First-principles data

rock salt CsCl in Fm-3m
functional: PET-OMAD-S (machine-learned potential)
average volume per atom: 41 Å^3/atom
experiment: volume 43.24 Å³/atom (diffraction)

ZrMoN in P3m1
functional: DFT (PBEsol)
Debye temperature from elastic constants: 520.1 K

3C-SiC in F-43m, -2.4% biaxial strain in the (001) plane
functional: GW (G0W0@PBE)
calculated Eg^dir: 5.620 eV
experiment: unstrained SiC (cubic, F-43m): smallest direct gap 6.0 eV (300 K)

rock salt YS in Fm-3m
functional: PET-OMAD-S (machine-learned potential)
remark: without LO-TO splitting
maximum zone-center phonon frequency (no LO-TO splitting): 295 cm-1

TiSiO4 in Cmmm
functional: DFT (PBE)
E_f: -2.8 eV atom⁻¹

body-centered cubic Li
functional: DFT (r2SCAN)
average volume per atom: 21 Å^3/atom
experiment: volume 21.61 Å³/atom (293 K, diffraction)

Pd in Fm-3m, +1.12% shear strain between [110] and [001]
functional: DFT (PBEsol)
near-Fermi-level density of states (DOS, window half-width ≈ 0.2 eV): 2.116 states/eV per atom
mean Fermi velocity ⟨vF⟩: 2.960 10⁵ m/s
direction-averaged ωp: 7.487 eV
direction-averaged ρλ: 4.019 10⁻¹⁶ Ω m²
ΔE vs. the undeformed cell: 0.409 meV per atom
τ_shear: 0.844 GPa
experiment: unstrained Pd (Fm-3m): plasma energy 6.5 eV (crystalline, Drude range up to 0.16 eV, damping 0.16 eV, optical)

Li2NaSb in Fm-3m, at 5 GPa
functional: r²SCAN0
calculated E_gap: 2.4 eV

AlCuTi in P3m1
functional: LDA+SOC
calculated E_gap: 0.0 eV

marcasite-type FeSe2 in Pnnm, +1.2% biaxial strain in the (100) plane
functional: hybrid DFT (HSE06)
calculated E_gap: 1.6 eV
experiment: unstrained FeSe2 (Pnnm): band gap 0.9 eV

Ru2LaSi2 in I4/mmm
functional: DFT (PBE)
average volume per atom: 18 Å^3/atom

MgCN2 in R-3m, +2.4% biaxial strain in the (0001) plane
functional: HSE06@PBE
calculated Eg^dir: 5.652 eV

AlLiGeO4 in I-4
functional: PET-MAD-S 1.6 (machine-learned potential)
minimum optical phonon frequency ω_min at the Γ point (imaginary modes negative): 227.1 cm-1
direction-averaged lattice contribution to the thermal conductivity at 300 K: 12.01 W/mK
lattice thermal conductivity perpendicular to the c axis at 300 K: 9.726 W/mK
lattice thermal conductivity in the c direction at 300 K: 16.58 W/mK
lattice thermal conductivity (κxx + κyy + κzz)/3 at 300 K with one isotope per element: 12.28 W/mK

rock salt ScAs in Fm-3m, at 2 GPa
functional: DFT (r2SCAN)
electron-phonon resistivity at 300 K: 16 μΩ·cm
experiment: ScAs (Fm-3m) at ambient pressure: resistivity 219 μΩ cm (powder, 300 K, four-lead)

Zn2HgSSe2 in I-4m2
functional: PBE+D4
average volume per atom: 24 Å^3/atom

WRuCuAl5 in P4/mmm
functional: DFT (r2SCAN)
minimum optical phonon frequency ω_min at the Γ point (imaginary modes negative): 115.3 cm-1